DFT results

Crystal	Symmetry	System	measured	Functional	Remark	Result
Ti2TaMoCo8	P3m1, trigonal	-	-	PET-OMat-S (machine-learned potential)	-	volume 12.2 Å³/atom
GeSnO4	P63mc	-	-	PBEsol	doubtful	reciprocal of the direction-averaged inverse hole effective mass 2.868 mₑ
ilmenite-type ZnSnO3	-	+2% isotropic strain within the (0001) plane	-	PBEsol	-	electron effective mass 0.17 mₑ
In2AlSb3	I-4m2, tetragonal	-	-	PBEsol	-	polycrystalline shear modulus in the Voigt-Reuss-Hill approximation 23.24 GPa; E_VRH 59.72 GPa; single-crystal elastic constant C11 82.26 GPa; single-crystal elastic constant C12 21.33 GPa; single-crystal elastic constant C13 35.73 GPa
Sr4As2O	I4/mmm, tetragonal	uniaxial strain ∥ [110]: -1.5%	-	LDA	-	calculated electronic band gap 1.07 eV
NaLaAu4O8	I-4, tetragonal	-	-	MACE-MPA-0+D3(BJ) (machine-learned potential)	-	compression modulus 82 GPa
LuFeCrO4	R3m	+2.4% uniaxial strain along [0001]	-	PBE	-	lattice parameter a 3.416 angstrom; lattice parameter c 25.78 angstrom; density 6.631 g/cm^3; mean NN distance 2.027 angstrom; minimum first-shell distance around O 1.975 angstrom; maximum first-shell bond length around oxygen 2.069 angstrom
B2S2Te	I4_1md, tetragonal	at a pressure of 3 GPa	-	PBE	without LO-TO splitting	top zone-centre optical mode 776 cm⁻¹
ordered SrZr0.5Ti0.5O3	P4mm, tetragonal	-	-	r2SCAN	-	volume 13.2 Å³/atom
HgCr2S4	Fd-3m	-	ordered moment = 2.71 μB (for Cr, 4.2 K)	r2SCAN	-	largest local magnetic moment (spin contribution) 3.033 μB
K6FeO4	P6_3mc, hexagonal	-	-	PBE+U	-	lattice parameter a 9.131 angstrom; lattice parameter c 6.546 angstrom
AlB2-type YB2	P6/mmm	-	-	PBEsol	-	density of electronic states g(E) within roughly 0.2 eV on either side of the Fermi level 0.326 states/eV per atom; Fermi velocity averaged over the Fermi surface 6.103 10⁵ m/s
MgPbGe2N4	Cm, monoclinic	-	-	SevenNet-0 (machine-learned potential)	-	lowest q = 0 optical phonon frequency ν_opt (minus sign if imaginary) -89.20 cm⁻¹
InGaSe2	P-6m2	on the lattice of InGaS2	-	LDA (VWN)	-	calculated minimum direct energy gap 0.779 eV
IrCu2Al6	P2/m, monoclinic	-	-	r2SCAN	-	lattice parameter a 5.067 angstrom; b lattice parameter 4.230 angstrom; lattice parameter c 6.889 angstrom; density 5.432 g/cm^3; mean NN distance 2.500 angstrom; interaxial angle β in the conventional cell 94.94 deg
NbVO4	I-4m2, tetragonal	-	-	PBE	-	density of electronic states g(E) within roughly 0.2 eV on either side of the Fermi level 0.506 states/eV per atom; spin polarization near the Fermi level 88.95 %; largest local magnetic moment (spin contribution) 1.677 μB
CuPt-ordered In0.5Al0.5P	R3m, rhombohedral	-	-	PBE	-	volume 23.5 Å³/atom
AgAl5Se8	F-43m, cubic	-3% isotropic strain within the (001) plane	-	PBE	-	electron effective mass 0.14 mₑ
ordered PbS0.5Se0.5	R-3m, rhombohedral	-	PbS0.5Se0.5 (alloy, Fm-3m): band gap = 0.33 eV (300 K)	HSE06	-	calculated minimum direct energy gap 0.906 eV
Sr3InFeO6	R-3c, rhombohedral	-	-	PBE+U	-	largest local magnetic moment (spin contribution) 4.250 μB
NbW3Se8	Pmm2, orthorhombic	(010) in-plane biaxial strain of -3%, no out-of-plane cell relaxation	-	PBE+D3(BJ)	-	calculated electronic band gap 0.00 eV
ordered In0.5Ga0.5S	P-6m2, hexagonal	-	-	PBE+D3(BJ)	-	electron effective mass 0.16 mₑ
ordered Ba0.5Ca0.5SnO3	Amm2, orthorhombic	-	-	PBE	-	calculated electronic band gap 0.96 eV
calcite-type GaBO3	R-3c	-	-	GLLB-SC	doubtful	reciprocal of the direction-averaged inverse hole effective mass 1.528 mₑ
Mo	Im-3m	-	volume = 15.59 Å³/atom (diffraction)	PBEsol	-	volume 15.5 Å³/atom
ordered Si2.5Ge0.5N4	Pm, monoclinic	+1.5% isotropic strain within the (001) plane	-	MACE-MPA-0 (machine-learned potential)	-	volume 11.1 Å³/atom
Bi3MnNbO9	P2_1, monoclinic	-	-	r2SCAN	-	net magnetization 0.21 μB/atom
ordered CdScIn0.5Ga0.5O4	C2/m, monoclinic	-3% isotropic strain within the (010) plane	-	PBE	-	volume 12.9 Å³/atom
Ca3TiCAs2	P-6m2, hexagonal	-	-	MACE-MPA-0 (machine-learned potential)	-	single-crystal elastic constant C11 20.34 GPa; single-crystal elastic constant C12 62.55 GPa; single-crystal elastic constant C13 34.30 GPa; single-crystal elastic constant C33 82.97 GPa; single-crystal elastic constant C44 6.77 GPa
CdZn5S3Se3	Cm, monoclinic	-	-	PET-OMat-S (machine-learned potential)	without LO-TO splitting	top zone-centre optical mode 298 cm⁻¹
DyCoHg3	Pm-3m, cubic	-	-	PBE	-	formation energy from the elements -0.08 eV per atom
TiBiSc2O6	R3, rhombohedral	-	-	PET-OMat-S (machine-learned potential)	-	polycrystalline shear modulus in the Voigt-Reuss-Hill approximation 45.22 GPa; E_VRH 121.6 GPa; single-crystal elastic constant C11 225.2 GPa; single-crystal elastic constant C12 125.5 GPa; single-crystal elastic constant C13 99.92 GPa; single-crystal elastic constant C33 135.0 GPa